Tb2PtAl6Si4 (R-3m): calculated and measured properties

Lattice constant a. Calculations give 4.129 Å with DFT-PBEsol. Experiment gives 4.155 Å (293 K, diffraction).

Lattice constant c. Calculations give 50.38 Å with DFT-PBEsol. Experiment gives 50.993 Å (293 K, diffraction).

Volume. Calculations give 19.67 Å³/atom with DFT-PBE and 19.48 Å³/atom with DFT-r2SCAN. Measurements give 19.55 Å³/atom (293 K, diffraction).